In experiments on VPt3 (Pm-3m) at ambient pressure, the volume is 14.59 Å³/atom (diffraction). PET-OMat-S (machine-learned potential) gives VPt3 (Pm-3m) (at 6 GPa) a cell volume per atom of 14.7 Å^3/atom.